compound; symmetry; case; experimental value; functional; volume per atom [Å3/atom]
tetragonal Bi2LaLi; P4/nmm, tetragonal; -0.75% strain applied along the [110] axis; -; PET-OMat-S (machine-learned potential); 28.7
Li2AgBi; F-43m; -; volume = 19.10 Å³/atom (diffraction); r²SCAN; 19.6
tetragonal HfKLiN2; P-4m2, tetragonal; -; -; GGA-PBE; 17.5
Cs2I6Sn double perovskite; -; -; volume = 43.67 Å³/atom (293 K, diffraction); PBE+D3(BJ); 44.5
trigonal S4SnV; P3m1, trigonal; under biaxial strain of -0.5% in the (0001) plane; -; PET-OMat-S+D3(BJ) (machine-learned potential); 19.8
anatase (O2Ti); -; under biaxial strain of +3% in the (001) plane; unstrained O2Ti (I41/amd): volume = 11.17 Å³/atom (diffraction); rigid-ion Morse (force field); 11.7
rock-salt CTa; -; -; volume = 11.04 Å³/atom (diffraction); GGA-PBE; 11.1
monoclinic SSe8TeZn10; Cm, monoclinic; -; -; GGA-PBEsol; 22.6
rhombohedral MgO2Zn; R3m, rhombohedral; under biaxial strain of -2.25% in the (10-10) plane; -; rigid-ion Morse (force field); 11.7
WMo3Se8; Pmm2; -; -; rev-vdW-DF2; 20.5
monoclinic N5Sc4Y; C2/m, monoclinic; -; -; PET-OMat-S (machine-learned potential); 12.2
zinc-blende GeSn; -; -; -; LDA; 28.1
cubic F12Ni3Rb4Zn; Im-3m, cubic; -; -; PBE+U; 14.2
monoclinic NiSi8Ti7; Cm, monoclinic; -; -; GGA-PBEsol; 14.3
orthorhombic CdMgS4Sn2; Cmmm, orthorhombic; P = 6 GPa; -; GGA-PBE; 20.5
trigonal CaCl6PbSn; P312, trigonal; under biaxial strain of -2.4% in the (0001) plane; -; PET-OMat-S (machine-learned potential); 30.6
wurtzite AsIn; P6_3mc, hexagonal; under biaxial strain of +1% in the (11-20) plane; unstrained AsIn (F-43m): volume = 27.79 Å³/atom (diffraction); GFN1-xTB (tight binding); 28.4
cinnabar-type CdTe; P3_121, trigonal; -; CdTe (F-43m): volume = 34.01 Å³/atom (diffraction); Stillinger-Weber (force field); 32.5
Ga5AlSb6; C222; -; -; PET-OMat-S (machine-learned potential); 30.1
cubic As; Pm-3m, cubic; -; As (R-3m): volume = 21.30 Å³/atom (4 K, diffraction); r²SCAN; 19.9
cubic NbO3Sr; -; -; NbO3Sr (Pnma): volume = 13.07 Å³/atom (diffraction); PET-OMAD-S (machine-learned potential); 13.0
L12 FeNi3; -; -; volume = 11.14 Å³/atom (diffraction); PET-OMat-S (machine-learned potential); 11.0
tetragonal GeSi6Sn; P-42m, tetragonal; -; -; rev-vdW-DF2; 22.5
CaCu5-type Co5La; -; -; volume = 14.96 Å³/atom (diffraction); GGA-PBEsol; 13.8